First-principles data

When wurtzite InP [No. 186] (uniaxial [11-20] strain of -0.8%) is calculated with MACE-MPA-0 (machine-learned potential) (remark: without LO-TO splitting), the maximum zone-center phonon frequency (no LO-TO splitting) is 319 cm-1. Experiment gives unstrained InP (zinc blende (B3), F-43m) a highest zone-centre phonon of 306.9 cm⁻¹ (confocal micro-Raman).
We ran DFT (PBEsol) on tetragonal NaBaAgSnS4 [No. 82] (remark: without LO-TO splitting) and found that its maximum zone-center phonon frequency (no LO-TO splitting) is 342 cm-1.
We ran DFT (PBEsol) on Hf3O [R-3c] (remark: without LO-TO splitting) and found that its maximum zone-center phonon frequency (no LO-TO splitting) is 461 cm-1.
We ran r2SCAN meta-GGA on HgPbCl6 [R-3] (on the lattice of HgSnCl6) (remark: without LO-TO splitting) and found that its maximum zone-center phonon frequency (no LO-TO splitting) is 274 cm-1.
We ran DFT-LDA on tetragonal Tl2SbBi [No. 122] (remark: without LO-TO splitting) and found that its maximum zone-center phonon frequency (no LO-TO splitting) is 148 cm-1.
We ran DFT (PBEsol) on Sc3InO [Pm-3m] (remark: without LO-TO splitting) and found that its maximum zone-center phonon frequency (no LO-TO splitting) is 468 cm-1.
We ran r2SCAN+D3(BJ) on rhombohedral Cu2TeBr6 [No. 148] (uniaxial ε_[1-100] = +2.4%, ε_⊥ = 0) (remark: without LO-TO splitting) and found that its maximum zone-center phonon frequency (no LO-TO splitting) is 205 cm-1.
When GaAl3P2Bi2 [R3m] is calculated with MACE-MPA-0 (machine-learned potential) (remark: without LO-TO splitting), the maximum zone-center phonon frequency (no LO-TO splitting) is 412 cm-1.
We ran r2SCAN meta-GGA on orthorhombic PbGe3Si [No. 44] (remark: without LO-TO splitting) and found that its maximum zone-center phonon frequency (no LO-TO splitting) is 420 cm-1.
We ran r2SCAN meta-GGA on rhombohedral ScAsO3 [No. 160] (remark: without LO-TO splitting) and found that its maximum zone-center phonon frequency (no LO-TO splitting) is 750 cm-1.
When Li2CrO2 [P-3m1] is calculated with MACE-MPA-0 (machine-learned potential) (remark: not the ground state; without LO-TO splitting), the maximum zone-center phonon frequency (no LO-TO splitting) is 693 cm-1.
We ran r2SCAN meta-GGA on NbSbP2O10 [P4mm] (+1.6% biaxial strain in the (001) plane) (remark: without LO-TO splitting) and found that its maximum zone-center phonon frequency (no LO-TO splitting) is 1129 cm-1.
When triclinic Na2CdZn3AlGaO8 [No. 1] is calculated with DFT (PBEsol) (remark: without LO-TO splitting), the maximum zone-center phonon frequency (no LO-TO splitting) is 712 cm-1.
We ran HSE06 hybrid DFT on tetragonal HfVSn intermetallic [No. 139] (remark: without LO-TO splitting) and found that its maximum zone-center phonon frequency (no LO-TO splitting) is 290 cm-1.
When Ge (under 1 GPa pressure) is calculated with DFT (PBEsol) (remark: without LO-TO splitting), the maximum zone-center phonon frequency (no LO-TO splitting) is 291 cm-1. In experiments on Ge (diamond type, Fd-3m) at ambient pressure, the highest zone-centre phonon is 301 cm⁻¹ (Raman scattering).
We ran r2SCAN meta-GGA on Li2ZnGeS2Se2 [C2] (remark: without LO-TO splitting) and found that its maximum zone-center phonon frequency (no LO-TO splitting) is 393 cm-1.
When PdIn [Pm-3m] (-1% biaxial strain in the (111) plane) is calculated with r2SCAN meta-GGA (remark: without LO-TO splitting), the maximum zone-center phonon frequency (no LO-TO splitting) is 150 cm-1.
When hexagonal NaAlNH [No. 186] is calculated with DFT (PBEsol) (remark: without LO-TO splitting), the maximum zone-center phonon frequency (no LO-TO splitting) is 1606 cm-1.
When orthorhombic NiAgCu3 intermetallic [No. 44] (biaxial ε_∥ = +3%, (001) plane) is calculated with r2SCAN meta-GGA (remark: without LO-TO splitting), the maximum zone-center phonon frequency (no LO-TO splitting) is 236 cm-1.
We ran r2SCAN meta-GGA on monoclinic CoRu3 intermetallic [No. 12] (remark: without LO-TO splitting) and found that its maximum zone-center phonon frequency (no LO-TO splitting) is 233 cm-1.
We ran DFT (PBEsol) on MgHg2Te3 [I-4m2] (remark: without LO-TO splitting) and found that its maximum zone-center phonon frequency (no LO-TO splitting) is 254 cm-1.
We ran DFT (PBEsol) on tetragonal LaRh2Si2N [No. 139] (biaxial ε_∥ = +1.5%, (100) plane) (remark: without LO-TO splitting) and found that its maximum zone-center phonon frequency (no LO-TO splitting) is 918 cm-1.
We ran DFT (PBEsol) on high-temperature tetragonal NbPO5 (remark: without LO-TO splitting) and found that its maximum zone-center phonon frequency (no LO-TO splitting) is 1153 cm-1.
When monoclinic CaZn2PBr3 [No. 6] is calculated with DFT (PBEsol) (remark: without LO-TO splitting), the maximum zone-center phonon frequency (no LO-TO splitting) is 367 cm-1.